DFT results

Q: What does HSE06+D3(BJ) give for triclinic Ag2Au2Br3Cl5 (space group P1, No. 1)?
A: The effective mass of electrons is 0.93 m_e.

Task: estimate the DFT-HSE06 result for cubic Tl2CdZnF6 (space group Fm-3m, No. 225).
Answer: calculated direct gap Eg,dir 5.235 eV

Q: What does HISS give for InGa3As4 (space group Pmm2) (-1% biaxial strain in the (010) plane) (remark: without LO-TO splitting)?
A: The highest Γ-point phonon frequency is 282 cm⁻¹.

Task: estimate the SCAN result for W3MoRu2 (space group P4/mmm).
Answer: electronic density of states near the Fermi level (within about 0.2 eV) 1.026 states/eV per atom

Q: What does MACE-MPA-0 (machine-learned potential) give for hexagonal Cd2MnS3 (space group P6_3mc, No. 186) (remark: not the ground state; without LO-TO splitting)?
A: The highest Γ-point phonon frequency is 295 cm⁻¹.

Q: What does DFT-HSE06 give for Cd2Mg3ZnS6 (space group P1)?
A: The incompressibility is 61 GPa.

Task: estimate the DFT-r2SCAN result for orthorhombic Cu5Ga (space group Cmmm, No. 65) (-1% isotropic strain within the (001) plane).
Answer: longest Cu–neighbour distance in the first coordination sphere 2.593 Å and strain along the (001) plane normal 1.361 %

Task: estimate the PBE0 result for rhombohedral Pb4ZnSSe4 (space group R3m, No. 160).
Answer: calculated bandgap 1.86 eV

Task: estimate the DFT-r2SCAN result for hexagonal SrAgP (space group P6_3/mmc, No. 194).
Answer: average volume per atom 23.3 Å³ per atom
Experiment gives it a volume of 23.09 Å³/atom (diffraction).

Q: What does N12 give for cubic SrCaAuP (space group F-43m, No. 216)?
A: The average volume per atom is 23.7 Å³ per atom.

Task: estimate the DFT-r2SCAN result for orthorhombic Ga3BP3As (space group Amm2, No. 38).
Answer: average volume per atom 18.5 Å³ per atom

Task: estimate the PET-OMAD-S (machine-learned potential) result for Ag2CdSiSe3Te (space group Cm) (+1.5% biaxial strain in the (100) plane).
Answer: ΔE vs. the undeformed cell 2.870 meV per atom and average in-plane stress (tensile positive) 1.172 GPa

Q: What does DFT-PBEsol give for tetragonal CuNbGe (space group I4/mmm, No. 139)?
A: The resistivity ρ at 300 K is 23.2 μΩ cm.

Q: What does DFT-r2SCAN give for triclinic Cs2KLa3Te3Se3 (space group P1, No. 1)?
A: The average volume per atom is 39.0 Å³ per atom.

Task: estimate the GFN1-xTB (tight binding) result for orthorhombic GaAl3P2As2 (space group Pmm2, No. 25).
Answer: average volume per atom 21.8 Å³ per atom

Task: estimate the DFT-PBEsol result for Ti2GaC (space group R3m).
Answer: Debye temperature ΘD from the average sound velocity 622.9 K

Task: estimate the LAK result for tetragonal CaIrCoSi2 (space group I-4m2, No. 119).
Answer: electronic density of states near the Fermi level (within about 0.2 eV) 0.300 states/eV per atom

Q: What does DFT-r2SCAN give for K2H2IBr3 (space group P3m1)?
A: The orientationally averaged electronic relative permittivity εr,∞ is 2.384, the long-wavelength index of refraction (isotropic average) is 1.544 and the birefringence (ne − no) is 0.271.

Task: estimate the DFT-HSE06 result for Ba2CuNiO4 (space group C2/m) (-1% biaxial strain in the (001) plane).
Answer: magnetic moment 0.12 μ_B/atom

Task: estimate the MS0 result for trigonal Cs2KI3 (space group P-3m1, No. 164).
Answer: formation energy from the elements -1.76 eV per atom

Q: What does DFT (LDA) give for tetragonal MnCrAl (space group P4/nmm, No. 129)?
A: The electronic density of states near the Fermi level (within about 0.2 eV) is 0.813 states/eV per atom.

Task: estimate the DFT (LDA) result for tetragonal LiRbK2OI2 (space group I4mm, No. 107) (remark: doubtful: it includes the strain energy of another functional's geometry).
Answer: formation energy from the elements -1.55 eV per atom

Q: What does DFT-r2SCAN give for hexagonal Na2TiF6 (space group P-62m, No. 189)?
A: The density is 3.705 g/cm3, the ⟨dNN⟩ is 2.074 Å, the unit-cell edge length a is 5.722 Å, the lattice constant c is 3.284 Å and the average distance from the Ti site to its 9 nearest neighbors is 2.069 Å.
In the lab, Na2TiF6 (hexagonal, P-3m1) shows a density of 2.78 g/cm³.

Q: What does DFT-PBEsol give for wurtzite ZnTe (space group P6_3mc, No. 186) (-2.4% isotropic strain within the (10-10) plane)?
A: The ΔE vs. the undeformed cell is 9.759 meV per atom and the average in-plane stress (tensile positive) is -2.376 GPa.